Crystal; Space group; Case; Theory; Remark; Result; experimental value
FePtNi6; Fm-3m; -2% biaxial strain in the (111) plane; EAM (force field); -; mean atomic volume 10.8 Å^3/atom; -
RhCu; Pmma; +2.4% uniaxial strain along [010]; PBE+D2; -; "density of states within about 0.2 eV of the Fermi energy 1.463 states/eV per atom; mean carrier speed at the Fermi energy 2.322 10⁵ m/s; spin polarization near the Fermi level -8.19 %; largest atomic spin magnetic moment 0.502 Bohr magnetons"; -
Ag5AuSn2; Pm; -; PBEsol; -; "mass density 11.10 g cm⁻³; average nearest-neighbor distance 2.910 angstrom; a-axis length 5.109 angstrom; lattice parameter b 4.796 angstrom; c 5.947 angstrom; cell angle beta (conventional cell) 90.04 °"; -
rock-salt ErSb; Fm-3m; -2% (111) biaxial strain; PBE; -; "a-axis length 6.223 angstrom; mass density 7.980 g cm⁻³; average nearest-neighbor distance 3.111 angstrom; shortest bond length from Sb to its first coordination sphere 3.111 angstrom; d_max from Sb to its first coordination shell 3.111 angstrom; out-of-plane strain ε⊥ for the (111) orientation 2.868 %"; unstrained ErSb (NaCl type, Fm-3m): a = 6.106 Å
B2 NiMn; -; -; RPBE; -; calculated energy gap 0.00 eV; NiMn (L1_0, P4/mmm): band gap 0 eV (a metal, no gap)
GaAl3N4; P3m1; ε_[0001] = +1.6%, uniaxial; HSE06@PBE; -; calculated Eg^dir 4.534 eV; Al0.75Ga0.25N (alloy, wurtzite, P63mc): band gap 5.25 eV (film, 300 K, deep-UV photoluminescence)
AlBNAs; P-6m2; under 4.5 GPa; PBE+D3(BJ); -; mean atomic volume 13.5 Å^3/atom; -
InAl4P5; R3m; -2% uniaxial strain along [0001]; PBE; without LO-TO splitting; highest optical phonon frequency at Γ 467 cm^-1; -
B1 KCl; -; under 2 GPa; GW (G₀W₀@LDA); -; calculated energy gap 8.38 eV; KCl (Fm-3m) at ambient pressure: band gap 8.1 eV (threshold of recombination-luminescence excitation)
CsKPdF6; F-43m; -; PBEsol; -; "polycrystalline shear modulus in the Voigt-Reuss-Hill approximation 7.47 GPa; Young's modulus (Voigt–Reuss–Hill average) 19.47 GPa; elastic stiffness coefficient c11 26.30 GPa; elastic stiffness coefficient c12 11.48 GPa; elastic stiffness coefficient c44 7.52 GPa"; -
Cs4P2S5; Cm; at the lattice parameters of Cs4V2S5; r2SCAN; -; calculated Eg^dir 2.309 eV; -
ScCu2GaO4; P-3m1; +1.5% (0001) biaxial strain; PBEsol; -; electron effective mass m* 0.47 m0; -
rock-salt VN; -; -; PET-OMat-S (machine-learned potential); -; "polycrystalline shear modulus in the Voigt-Reuss-Hill approximation 148.0 GPa; Young's modulus (Voigt–Reuss–Hill average) 378.1 GPa; elastic stiffness coefficient c11 572.9 GPa; elastic stiffness coefficient c12 138.0 GPa; elastic stiffness coefficient c44 113.9 GPa; VRH Poisson's ratio 0.277"; "shear modulus 159 GPa (isotropic average), Young's modulus 357 GPa (NaCl type); VN (Fm-3m): C12 135 GPa (film, line-focus acoustic microscopy), Poisson's ratio 0.256 (film, VRH average of measured elastic constants); VN (cubic, Fm-3m): C11 530 GPa (epitaxial single-crystal film on MgO(001), 1.2 um thick, SAW velocity directional variation), C44 138 GPa (epitaxial single-crystal film on MgO(001), 1.2 um thick, SAW velocity directional variation)"
57R-SiC; R3m; -; non-SCC DFTB (tight binding); -; mean atomic volume 10.5 Å^3/atom; SiC (P3m1): volume 10.33 Å³/atom (diffraction)
SiSSe; I2_12_12_1; -; LDA; -; calculated Eg^dir 2.244 eV; -
AuSn3; I4/mmm; -; PBEsol; -; formation enthalpy 0.01 eV per atom; -